First-principles data

MnP-type PdSn (100), 12.2 Å film | PBEsol | surface formation energy 1.39 J/m²
K2 Nb1 O6 Ta1 in Fm-3m, neutral potassium vacancy (VK), 40-atom cell | B3LYP | theoretical widest gap in the density of states around EF 3.055 eV | theoretical E_gap (HOMO-LUMO) 0.000 eV | highest spin magnetic moment among all atomic sites 0.050 μ_B; vs experiment: undoped KTa0.5Nb0.5O3 (alloy): band gap 3.6 eV
NiAs-type titanium monosulphide (10-10), 8.3 Å film | PBE | density of states within about 0.2 eV of the Fermi energy 1.099 states/eV per atom
ditantalum carbide, thin (10-10)-oriented layer, about 8 Å thick, with V for the outermost Ta | PBE | average nearest-neighbor distance 2.117 angstrom | thickness excluding van der Waals radii 6.409 angstrom | substituent–host nearest-neighbor distance in the film 2.021 angstrom
CdSnP2 in R3m, (11-20) surface, 4.2 Å film | MACE-MPA-0 (machine-learned potential) | surface formation energy 0.41 J/m²
Al3 As1 P2 in Imm2, neutral phosphorus interstitial (P_i), 30-atom cell | PBEsol | theoretical widest gap in the density of states around EF 0.687 eV | theoretical E_gap (HOMO-LUMO) 0.000 eV
Ni3 Sn1 in P63/mmc | WC | theoretical bandgap energy 0.00 eV; vs experiment: band gap 0 eV (metallic, no gap)
ordered Cd0.2Zn0.8S in R3m, sulfur-site nitrogen (NS) (site 2 of 5), 20% N | PBE | lattice constant c 47.56 angstrom | ⟨d⟩ from the doped site to its 4 NNs 2.345 angstrom | relative change in mean atomic volume -4.883 %
S2 Se2 V1 W1 in P-6m2 | PBE+D3(BJ) | a-axis length 3.206 angstrom | lattice constant c 12.30 angstrom
Fe2 Pd1 Pt1 (110) in Pmmm, 8.7 Å film | LDA | magnetic moment per atom 1.64 μB per atom
Al2 Ga2 N1 P3 in C2, nitrogen-site germanium (GeN), 1 in 4 | r2SCAN | theoretical widest gap in the density of states around EF 0.322 eV | theoretical E_gap (HOMO-LUMO) 0.000 eV
Ga1 Lu3 O6 in R-3 | r2SCAN | cell volume per atom 12.8 Å^3/atom
IrNi2Cu in Pmmm, (110) surface, 4.2 Å film | PET-OMat-S (machine-learned potential) | surface formation energy 1.93 J/m²
C1 N1 Nb2 in R-3m, neutral boron interstitial (B_i), 28-atom cell, from the pure elements | PBEsol | formation enthalpy 3.30 eV
Co1 Ni1 Si4 in P4/mmm, cobalt-site iron (FeCo), 1 in 4 | PBEsol | energy of substitution 0.35 eV
strontiofluorite (strontium difluoride), neutral fluorine interstitial (F_i), 24-atom cell, F-rich | PBEsol | formation enthalpy 0.72 eV
Na2Mn2AsSb in P4mm, neutral Mn vacancy, 24-atom cell | PBEsol | mean outward NN displacement Δr around the defect -0.035 angstrom | displacement d_max of the most displaced host atom 0.165 angstrom
indium(II) telluride in P63/mmc, two-dimensional crystal, 3 layers | LDA | ionisation energy 5.13 eV
GeSiO4 in P21, (001) surface, 21.1 Å film | PBEsol | ionisation energy 8.06 eV
cuprite (dicopper oxide), (111) face, 9.8 Å film | PBEsol | average nearest-neighbor distance 1.825 angstrom | z_max − z_min of the slab's atomic positions 8.620 angstrom | shortest interatomic contact 1.802 angstrom
Ag2 Ba1 S4 Ti1 in I222 | r2SCAN+SOC (remark: doubtful: it includes the strain energy of another functional's geometry) | ΔHf -1.29 eV atom⁻¹
Ag1 As1 Ba1 in P63/mmc, neutral barium vacancy (VBa), 24-atom cell, from the pure elements | PBEsol | formation enthalpy 4.12 eV
brookite (titanium(IV) oxide), (010) face, 9.2 Å film | LDA | electron affinity χ 5.69 eV; vs experiment: TiO2 (phase not stated): electron affinity 3.9 eV
Co1 Ni1 Si2 (010) in Pmc21, 11.6 Å film | LDA (remark: doubtful: it includes the strain energy of another functional's geometry) | surface formation energy 3.43 J/m²
ordered In0.5Al0.5N in Cm, neutral indium vacancy (VIn) (site 1 of 3), 36-atom cell, from the pure elements | PBE+D3(BJ) (remark: doubtful: it includes the strain energy of another functional's geometry) | formation enthalpy 5.71 eV
ordered Mg0.5Cd0.5Se (11-20) in P3m1, 8.6 Å film | PET-MAD-S 1.6 (machine-learned potential) | surface formation energy 0.41 J/m²
Al1 In2 O6 Sc1 in P-6m2, neutral scandium vacancy (VSc), 40-atom cell, from the pure elements | PBEsol | formation enthalpy 13.53 eV
PdCoOSe in R3m, (11-20) surface, 9.5 Å film | PBE | WF 5.00 eV
TaN, (11-20) film, about 7 Å thick, with V for the outermost Ta | PBEsol | near-EF spin polarization 16.25 %
TeSe in P4/mmm, (110) surface, 14.3 Å film | PBEsol | surface formation energy 0.24 J/m²
Cd1 O1 S3 Zn3 in Amm2 | PBEsol | ΔHf -0.77 eV atom⁻¹
C1 Mo1 N1 Nb1 in P3m1, molybdenum-site antimony (SbMo), 11.1% Sb | PBEsol | density of states within about 0.4 eV of the Fermi energy 0.392 states/eV per atom